Calculated properties

rMS-RPBEl run on cubic BaMoSe3 (space group Pm-3m) finished: average DOS within approximately ±0.2 eV of the Fermi level = 0.702 states/eV per atom
HSEsol run on Ta6C (space group P-31m) finished: frequency of the lowest Γ-point optical mode (negative values denote imaginary frequencies) = 10.61 cm-1
PBEsol run on Mn2Rh3Sb (space group P-3m1) finished: average DOS within approximately ±0.2 eV of the Fermi level = 0.601 states/eV per atom, near-E_F spin polarization = -6.95 %, maximum site-projected spin moment = 3.750 Bohr magnetons
HSE06 run on monoclinic Ti2ZrMoSe8 (space group C2/m), -1.5% equibiaxial strain in (100) finished: calculated E_gap = 0.00 eV
PBEsol run on triclinic Zn2In2GaGe (space group P1) finished: frequency of the lowest Γ-point optical mode (negative values denote imaginary frequencies) = 53.40 cm-1
r2SCAN run on monoclinic Ir7Ni3 (space group C2/m), +2.25% equibiaxial strain in (001) finished: average DOS within approximately ±0.2 eV of the Fermi level = 1.050 states/eV per atom, near-E_F spin polarization = -10.23 %, maximum site-projected spin moment = 0.800 Bohr magnetons
MACE-MPA-0 (machine-learned potential) run on Ge3Sn8C (space group P3m1) finished: formation energy per atom = 0.28 eV per atom
SevenNet-0 (machine-learned potential) run on monoclinic Cd2Hg2Se3S (space group Pm) finished: formation energy per atom = -0.40 eV per atom
r²SCAN+rVV10 run on monoclinic Sn3Br8 (space group P21/c) finished: mean atomic volume = 31.5 Å³/atom
PBEsol run on cubic W4NiGaS8 (space group F-43m) (remark: without LO-TO splitting) finished: highest optical phonon frequency at Γ = 584 cm-1
r²SCAN50 run on tetragonal GeS2 (space group P42/nmc) finished: calculated E_gap = 5.03 eV [experiment: GeS2 (amorphous): optical gap = 3.07 eV]
r2SCAN run on Sc5YGaN7 (space group R3m) finished: mean atomic volume = 11.6 Å³/atom
HISS+SOC run on tetragonal Pb3Cd2S5 (space group I4/mmm), +1.5% equibiaxial strain in (100) finished: calculated E_gap = 0.73 eV
vdW-DF2 run on hexagonal ScRhGe (space group P-62m), uniaxial strain ε = +0.8% along [11-20] finished: calculated E_gap = 0.00 eV
PBEsol+DMFT run on VMnIrRh (space group Pmmm) finished: highest long-lived on-site d-electron moment in the paramagnetic (PM) phase = 1.922 Bohr magnetons, maximum equal-time d-shell moment = 2.688 Bohr magnetons, effective mass enhancement = 3.250
PBEsol run on orthorhombic SrSiOSe2 (space group P212121) finished: mean atomic volume = 22.9 Å³/atom
GW (G0W0 from r²SCAN) run on monoclinic Ca3V2O8 (space group C2/m), -2.25% [010] uniaxial strain, lateral dimensions fixed finished: calculated E_gap = 5.82 eV [experiment: unstrained Ca3V2O8 (R3c): optical gap = 3.5 eV (fundamental absorption boundary, optical absorption)]
PET-OMat-S (machine-learned potential) run on tetragonal CsSrBi (space group P4/nmm), under 3 GPa pressure finished: mean atomic volume = 43.7 Å³/atom
PET-OMat-S (machine-learned potential) run on CrC (space group Cmcm) finished: mean atomic volume = 8.1 Å³/atom
r2SCAN run on orthorhombic Mg2ZrTaN4 (space group Imma), ordered Imma structure with 46% unlike-atom pairs finished: formation energy per atom = -1.43 eV per atom
r2SCAN run on Ti6NbAl5 (space group P2/m) finished: average of the 12 shortest interatomic distances from the Nb site = 2.859 Å
SevenNet-0 (machine-learned potential) run on In5AlP3Sb3 (space group P3m1) finished: formation energy per atom = -0.16 eV per atom
PET-OMat-S (machine-learned potential) run on trigonal Ga4AlBP6 (space group P3m1) finished: polycrystalline shear modulus in the Voigt-Reuss-Hill approximation = 51.70 GPa, E_Hill = 128.7 GPa, second-order elastic constant C11 = 153.1 GPa, second-order elastic constant C12 = 49.27 GPa, second-order elastic constant C13 = 41.01 GPa, second-order elastic constant C33 = 187.5 GPa
PET-OMat-S (machine-learned potential) run on orthorhombic In3GaAs2Sb2 (space group Pmm2) finished: formation energy per atom = -0.16 eV per atom
HSE06 run on alpha-quartz SiO2 (space group P3221), +3.6% shear strain between [11-20] and [0001] finished: calculated direct gap E_g,dir = 7.984 eV, median photon energy of the optical transitions = 15.88 eV, strain energy = 2.819 meV atom⁻¹, τ = 1.914 GPa [experiment: unstrained SiO2 (P42/mnm): optical gap = 8.75 eV (single crystal, 290 K, optical absorption threshold)]
BEEF-vdW run on NdNiAl2 (space group Cmcm), +2% uniaxial strain along [001] finished: magnetic moment = 0.93 Bohr magnetons per atom
PBEsol run on chalcopyrite CdSnP2, +1.5% equibiaxial strain in (001) finished: mean atomic volume = 25.2 Å³/atom
HSE06+D3 run on trigonal Sb4S3Se2Te (space group P3m1), uniaxial strain ε = +0.75% along [1-100] finished: mean atomic volume = 27.0 Å³/atom
EAM (force field) run on tetragonal FePtAuCu (space group I-4m2) finished: frequency of the lowest Γ-point optical mode (negative values denote imaginary frequencies) = 91.17 cm-1
r2SCAN run on tetragonal VAu (space group P4/mmm) (remark: doubtful) finished: average distance from each atom to its closest neighbor = 2.724 Å, cell parameter a = 2.724 Å, unit-cell parameter c = 4.099 Å
HSE06 run on cubic ZrAuCuIn (space group F-43m), using the ZrRhCuIn cell parameters finished: calculated E_gap = 0.00 eV
DD-RSH-CAM+SOC run on Al2B4SbPAs4 (space group Cm) finished: calculated E_gap = 0.73 eV